TiNi2 (Fd-3m), +1.6% strain along [001], no Poisson relaxation / r2SCAN / computed band gap 0.0 eV
CdHgZn2Se4 (Cm), +1% [100] uniaxial strain / PET-MAD-S 1.6+D3(BJ) (machine-learned potential) / volume 26 Å³ per atom
AgMgSbO4 (I-4) / MACE-MPA-0 (machine-learned potential) / bulk modulus 43 GPa
CsRb2CeCl6 (R3) / MACE-MPA-0 (machine-learned potential) / elastic constant C44 5.16 GPa / Poisson's ratio (Hill average) 0.342 / longitudinal speed of sound in a polycrystal 2.703 km/s / transverse speed of sound in a polycrystal 1.324 km/s / elastic Debye temperature 128.1 K
Ca4Zn (I4/mmm) / r2SCAN / lattice constant a 3.770 Å / lattice constant c 24.78 Å / density 2.128 g/cm³ / mean distance to the nearest neighbour 3.422 Å / mean distance from Ca to its 12 nearest neighbours 3.761 Å
Hf4PtS6Se4 (P3m1) / r2SCAN+D3(BJ)-ATM / hole mass (harmonic mean over directions) 0.350 m_e
In2Al5As6Sb (R3m), -1.5% (0001) biaxial strain / r2SCAN / energy relative to the unstrained cell 5.285 meV/atom / mean in-plane stress, positive in tension -2.272 GPa
ZnAlBTe4 (I-4) / HSE06 (remark: doubtful) / hole mass (harmonic mean over directions) 0.489 m_e
Cu2CdSiSTe2Se (Cm) / LDA / energy of formation -0.3 eV per atom
CaNi4O8 (R-3m), -1.5% [0001] uniaxial strain / HSE06 / net moment 0.2 μB per atom
MoPt4 (I4/m) / HSE06 / density of states within about 0.4 eV of the Fermi level 0.661 states/eV per atom
ScTi2Nb3Mo3Ga3 (Cmm2) / PBEsol (remark: doubtful: it relaxed to a cell whose proportions differ from the given one's by over 8%) / longitudinal speed of sound in a polycrystal 5.772 km/s / transverse speed of sound in a polycrystal 3.096 km/s / elastic Debye temperature 407.4 K
In3Ga2N5 (R3m) / r2SCAN / density 6.622 g/cm³ / mean distance to the nearest neighbour 2.038 Å / lattice constant a 3.390 Å / lattice constant c 41.87 Å / mean distance from the N site to its 4 nearest neighbours 2.084 Å
TaWMo4 (Cmmm), -1% (010) biaxial strain / r2SCAN (remark: without LO-TO splitting) / top optical phonon 287 cm⁻¹
Ga4PAsSb2 (P-4m2) / WC / volume 25 Å³ per atom
layered hexagonal MgMoN2 / PET-MAD-S 1.6 (machine-learned potential) / volume 10 Å³ per atom [measured: volume = 9.68 Å³/atom (298 K, diffraction)]